Simulation summary

Hg2ZnSSe2(010) slab in Cm, 4.2 Å slab | PBEsol (remark: doubtful: it includes the strain energy of another functional's geometry) | surface energy per unit area 0.3 J/m^2
TaWC in P3m1, neutral W-on-Ta antisite (W_Ta), calculated in a cell of 27 atoms | PBEsol | DOS near EF (about ±0.4 eV) 0.365 states/eV per atom
TaNb3P4 in C2, neutral P-on-Ta antisite, 32-atom cell, from the pure elements | r2SCAN | ΔEf 4.7 eV
Sc2Pt3Si2 in Pbam, (010) surface, 13.0 Å film | PBEsol | E_vac − EF 3.7 eV
PdPtGeSi in Pmn21 | MACE-MPA-0 (machine-learned potential) | E_form -0.6 eV/atom
vacancy-ordered double perovskite Cs2SnCl6 in Fm-3m | B3LYP | theoretical Eg 4.2 eV; vs observed: optical gap = 4.89 eV (powder, diffuse reflectance)
ZrSSe in P-6m2, neutral S vacancy defect (v_S), 24-atom supercell, elemental reference states | PBE+D3(BJ) | ΔEf 2.0 eV
RuNiAl2(110) slab in P4/mmm, 8.4 Å slab | PBE (remark: doubtful: it includes the strain energy of another functional's geometry) | surface energy per unit area 1.9 J/m^2